[PET-OMAD-S (machine-learned potential)] Cd2Zn2Se3Te (Pm), +2.25% shear strain between [001] and [010]: strain energy per atom = 0.693 meV per atom, stress in shear = 0.382 GPa
[PBEsol] RbCsCaH4 (I4mm): single-crystal elastic constant C13 = 7.67 GPa, single-crystal elastic constant C33 = 33.28 GPa, single-crystal elastic constant C44 = 8.75 GPa, polycrystalline Poisson's ratio ν (Hill average) = 0.224, aggregate compressional wave velocity V_P = 3.422 km/s, transverse elastic wave velocity in the polycrystal = 2.041 km/s
[r²SCAN] strontium hafnate (SrHfO3) (Cmcm), (001) in-plane biaxial strain of +1% (remark: without LO-TO splitting): top zone-centre optical mode = 815 cm⁻¹
[LDA] ScRh2CuB (P4/mmm): calculated energy gap = 0.00 eV
[LDA] Nb2Ir3 (Immm): calculated energy gap = 0.00 eV
[HSE06] ZrTiGe2O8 (Immm): calculated smallest direct gap = 3.152 eV
[r²SCAN] Ag5Sn (C2), (100) in-plane biaxial strain of -2%: average DOS within approximately ±0.2 eV of the Fermi level = 0.266 states/eV per atom, average in-plane stress (tensile positive) = -2.249 GPa
[PBEsol] BaIr2Cu (R3m): lowest optical phonon frequency at Γ (imaginary shown as negative) = 49.10 cm⁻¹
[LAK] niobium arsenide (NbAs) (I41md): calculated energy gap = 0.00 eV; vs measured: band gap 0 eV (metallic, no gap)
[OFR2] Hf4AuSnN2 (P-6m2): cell volume per atom = 15.9 Å³ per atom
[HSE06] HfTaNbIr (F-43m): calculated energy gap = 0.00 eV
[WC] RbCoSe2 (I-4m2) (remark: doubtful): average electron speed at the Fermi level = 3.027 10⁵ m/s